Simulation summary

formula, symmetry, case, method, result, expt.
Nb2LiO4, P-3m1, -, G0W0@r²SCAN, reduction in band dispersion at E_F by G₀W₀ corrections to r²SCAN 0.00 %; r2SCAN+G0W0 occupied QP bandwidth 0.60 eV; quasiparticle residue Z_F at the Fermi surface in G₀W₀ starting from r2SCAN 0.57, -
Sn2HgSe3, C2/m, -, r²SCAN+rVV10, density 7.04 g/cm^3; crystal binding energy relative to isolated atoms 2.96 eV per atom; N(E_F) 0.052 per eV per atom, -
hexagonal GaYO3, P63cm, -, DFT (r2SCAN), volume 12 Å³ per atom, -
SnS2, Fd-3m, temperature: 300, hybrid DFT (HSE06), "lattice thermal conductivity along the most conductive direction at 300 K from the Boltzmann transport equation with HSE06 6.41 W/(m·K); average lattice thermal conductivity without isotope scattering at 300 K from the Boltzmann transport equation using HSE06 6.53 W/(m·K); 4ph share of the total scattering rate of heat-carrying phonons at 300 K (HSE06 phonon BTE) 4.0 %; phonon mean-free-path at a normalised accumulated thermal conductivity of 0.5 at 300 K (Peierls–Boltzmann equation, HSE06) 113.3 nm; a-axis lattice thermal conductivity at 300 K (BTE, HSE06) 6.41 W/(m·K); lattice thermal conductivity along the b axis at 300 K from the Boltzmann transport equation with HSE06 6.41 W/(m·K)", "SnS2 (P-3m1): thermal conductivity 3.45 W/(m K) (nanostructure, 16 nm, in the basal plane, 295 K, microfabricated thermoelectric measurement platform)"